DFT results

1. NiSi2 [Fm-3m]: PBEsol formation energy from the elements -0.45 eV per atom [lab value: formation enthalpy -94.2 kJ/mol (298 K)]
2. elpasolite Rb2NaNiF6: PBE+U formation energy from the elements -2.67 eV per atom
3. ordered K0.5Na0.5Br [P-3m1]: r2SCAN formation energy from the elements -1.95 eV per atom
4. La2LuScO6 [Pm]: PBEsol formation energy from the elements -3.52 eV per atom
5. TaReS4 [P-6m2]: PBE+D3(BJ) formation energy from the elements -0.79 eV per atom
6. TiTaRuCu [P4mm]: PET-OMat-S (machine-learned potential) formation energy from the elements -0.26 eV per atom
7. Hf2Zr3C5 [R-3m]: PET-OMAD-S (machine-learned potential) formation energy from the elements -0.96 eV per atom
8. ordered TiS0.75Se1.25 [P3m1]: rev-vdW-DF2 formation energy from the elements -1.28 eV per atom
9. Pb2HfTiO6 [P4mm]: MACE-MPA-0+D3(BJ) (machine-learned potential) formation energy from the elements -2.65 eV per atom
10. Sr2SnTiO6 [P4/mmm], input structure in space group P4/mmm: r²SCAN+rVV10 (remark: doubtful: it includes the strain energy of another functional's geometry) formation energy from the elements -3.06 eV per atom
11. Ir3PtNiSi5 [P4mm]: PBE formation energy from the elements -0.27 eV per atom
12. ordered Ga0.4In0.6P [Imm2]: RPBE (remark: doubtful: it includes the strain energy of another functional's geometry) formation energy from the elements -0.28 eV per atom
13. ordered InP0.5Sb0.5 [R3m]: PBE formation energy from the elements -0.12 eV per atom
14. In2AlNSb2 [I-4m2]: SCAN (remark: doubtful: it includes the strain energy of another functional's geometry) formation energy from the elements 0.10 eV per atom
15. Cu3Au-type PtCu3: PBE formation energy from the elements -0.14 eV per atom [lab value: formation enthalpy -43.2 kJ/mol, or -0.112 eV per atom]
16. Sc2InN3 [P-3m1]: LAK (remark: doubtful: it includes the strain energy of another functional's geometry) formation energy from the elements -1.38 eV per atom